Task: estimate the PBEsol result for rhombohedral AlScYLaO<sub>6</sub> in R3, rhombohedral (under uniaxial strain of -1.5% in the [11-20] direction).
Answer: E<sub>strained</sub> − E<sub>unstrained</sub> 2.029 meV atom⁻¹ and axial stress under uniaxial loading (tensile positive) -3.362 GPa

Task: estimate the SevenNet-0 (machine-learned potential) result for tetragonal Tl<sub>2</sub>AsBi in I-42d, tetragonal.
Answer: bulk modulus B<sub>0</sub> 31 GPa

Task: estimate the HSE06+D3(BJ) result for triclinic C<sub>3</sub>H<sub>3</sub>N<sub>3</sub>S<sub>3</sub> in P-1, triclinic (at 2 GPa).
Answer: calculated direct gap E<sub>g</sub>,dir 2.922 eV

Task: estimate the HSE12s result for monoclinic Ni<sub>7</sub>Co<sub>2</sub>MoW<sub>2</sub> in C2/m, monoclinic (biaxially strained by -4.5% in the (010) plane).
Answer: DOS within ~0.4 eV of E<sub>F</sub> 0.582 states/eV per atom

Task: estimate the PBEsol result for NiPd2CuSn2 in Immm.
Answer: V/N 16.0 Å^3/atom

Task: estimate the r2SCAN result for trigonal Hf<sub>2</sub>LiCl<sub>6</sub> in P-31m, trigonal (at 2 GPa).
Answer: V/N 20.6 Å^3/atom

Task: estimate the r2SCAN result for monoclinic Ga<sub>4</sub>SnS<sub>7</sub> in Pc, monoclinic.
Answer: harmonic average of the effective mass of holes over crystal directions 1.466 m_0

Q: What does r2SCAN give for orthorhombic PdCs<sub>2</sub>S<sub>2</sub> in Cmc2<sub>1</sub>, orthorhombic?
A: The V/N is 30.4 Å^3/atom.

Task: estimate the PET-OMAD-S (machine-learned potential) result for orthorhombic Sc<sub>4</sub>AsTe<sub>3</sub> in Cmmm, orthorhombic.
Answer: V/N 23.2 Å^3/atom

Q: What does MACE-MPA-0 (machine-learned potential) give for trigonal CsGeBiI<sub>6</sub> in P312, trigonal?
A: The V/N is 53.3 Å^3/atom.

Q: What does PBEsol give for Sc2O3 in P63/mmc?
A: The bulk modulus B<sub>0</sub> is 174 GPa.
As measured, Sc2O3 (Ia-3) has a bulk modulus of 198 GPa (single crystal, equation of state).

Q: What does PBEsol give for kyanite (Al<sub>2</sub>SiO<sub>5</sub>) in P-1, triclinic (+3% strain along [010], no Poisson relaxation)?
A: The harmonic average of the effective mass of holes over crystal directions is 2.883 m_0 and the axial stress under uniaxial loading (tensile positive) is 9.885 GPa.

Task: estimate the PBEsol+D3(BJ) result for AgAlO2 in P63/mmc.
Answer: CBM effective mass 0.50 m_0

Q: What does HSEsol give for tetragonal CrCs<sub>2</sub>ClBr<sub>5</sub> in I4mm, tetragonal (↑↓↑↓ spin stacking of (101) planes)?
A: The calculated energy band gap is 0.00 eV.

Task: estimate the r2SCAN result for BaYbFe4O7 in I-4 (remark: 4f moments left out).
Answer: largest on-site spin moment 3.834 μB

Task: estimate the r2SCAN result for Na4CuI5 in R-3m.
Answer: CBM effective mass 0.62 m_0

Q: What does PBEsol give for cubic Nb<sub>4</sub>NaCs<sub>3</sub>O<sub>12</sub> in Im-3m, cubic?
A: The V/N is 13.4 Å^3/atom.

Q: What does HSE06 give for orthorhombic PdHf<sub>2</sub>N in Cmcm, orthorhombic?
A: The V/N is 15.0 Å^3/atom.

Q: What does SevenNet-l3i5 (machine-learned potential) give for BaCaTi2O6 in Amm2?
A: The E<sub>f</sub> is -3.09 eV per atom.

Task: estimate the vdW-DF2 result for BaTiAs2 in P63/mmc.
Answer: E<sub>f</sub> -0.89 eV per atom

Task: estimate the r2SCAN result for CoAu6In2 in C2/m.
Answer: V/N 17.8 Å^3/atom

Q: What does r2SCAN-L give for tetragonal AlAg<sub>2</sub>BSe<sub>4</sub> in I-4, tetragonal?
A: The E<sub>f</sub> is -0.40 eV per atom.

Task: estimate the SevenNet-l3i5 (machine-learned potential) result for Mg4Au3Ga in R-3m.
Answer: V/N 18.4 Å^3/atom

Task: estimate the HSE06+D3(BJ) result for monoclinic TaHf<sub>2</sub>S<sub>2</sub>Se<sub>4</sub> in Cm, monoclinic (remark: doubtful: it includes the strain energy of another functional's geometry).
Answer: E<sub>f</sub> -1.38 eV per atom